{"compound": "Al2IrCoFe2Ti2", "space_group": "P-4m2, No. 115", "system": "193Ir Mössbauer spectroscopy", "method": "r2SCAN", "isomeric shift of iridium referred to Ir metal [mm/s]": 1.06}
{"compound": "RbGa(HPO3)2", "space_group": "P63mc", "method": "r2SCAN shifted to the HSE06 gap", "E_onset (direct absorption, α = 1/μm) [eV]": 7.60, "computed absorption threshold measured from the band-gap energy [eV]": 1.11, "E_onset (direct absorption, α = 10/μm) [eV]": 8.04, "α_direct at λ = 589 nm [per μm]": 0.00, "ideal solar cell efficiency for a 0.5 μm thick absorber with direct absorption only [%]": 0.0}
{"compound": "C4H14N2O10Te2V2", "space_group": "P-1, No. 2", "method": "r2SCAN+U+rVV10", "magnetic moment [μB/atom]": 0.00}
{"compound": "Zn2AuPd6", "space_group": "P42/mnm, No. 136", "method": "r2SCAN", "average Bader charge of Pd [e]": -0.15, "average Bader charge of Au [e]": -0.30, "average Bader charge of Zn [e]": 0.60}
{"compound": "InCeNa2Se4", "space_group": "P2/m, No. 10", "method": "r2SCAN+rVV10", "site-projected magnetic moment of Ce [μB]": 0.95}
{"compound": "ordered spinel Mn3MgLi2O8", "method": "r2SCAN+U", "site-projected magnetic moment of Mn [μB]": 2.63, "experimental value": "ordered moment 3 μB (cation-ordered cubic spinel, powder, for Mn, 1.8 K, SQUID magnetisation isotherm up to 7 T)"}
{"compound": "Pt5FeV4", "space_group": "P4/mmm, No. 123", "method": "r2SCAN", "ω_p [eV]": 4.76, "rms band velocity at the Fermi level [×10⁵ m/s]": 4.60, "product of resistivity and mean free path [×10⁻¹⁶ Ω m²]": 10.4, "minimum unscreened plasma frequency [eV]": 2.57, "maximum plasma frequency [eV]": 5.54, "ρλ product along the best axis [×10⁻¹⁶ Ω m²]": 7.74}
{"compound": "SnNb5B2", "space_group": "I4/mcm, No. 140", "method": "r2SCAN", "formation energy [eV atom⁻¹]": -0.48}